Computed values

According to HSE06@PBE, a sheet of Re3Se4Cl (P-1) (1 layer) has a computed band gap of 1.8 eV. When bulk Re3Se4Cl (P-1) is measured, the band gap is 1.58 eV (scanning tunnelling spectroscopy). At the DFT (r2SCAN) level, a (010)-oriented surface of Al<sub>2</sub>B<sub>2</sub>N<sub>3</sub>P (Cm, monoclinic) (6.7 Å thin film) shows a computed band gap of 2.0 eV. At the HSE06@PBE level, Hf<sub>2</sub>ZrSe<sub>6</sub> (C2/m, monoclinic) shows a computed band gap of 0.9 eV. At the PBE+SOC level, a (110)-oriented surface of ZB GaAs (10.0 Å thin film) shows a computed band gap of 0.8 eV. As measured, bulk GaAs (sphalerite, F-43m) has a band gap of 1.42 eV (298 K). At the r2SCANh level, ordered Na<sub>0.5</sub>Li<sub>0.5</sub>Cl (P4/mmm, tetragonal) shows a computed band gap of 6.9 eV. At the HSE06@PBE level, PbBr<sub>2</sub> (Pnma, orthorhombic) shows a computed band gap of 3.3 eV. According to DFT (LDA), the (010) surface of AuCuIn8 (C222) (11.9 Å film) has a computed band gap of 0.0 eV. At the DFT (LDA) level, a nanosheet of ordered AlTe<sub>0.5</sub>Se<sub>0.125</sub>S<sub>0.375</sub> shows a computed band gap of 1.3 eV.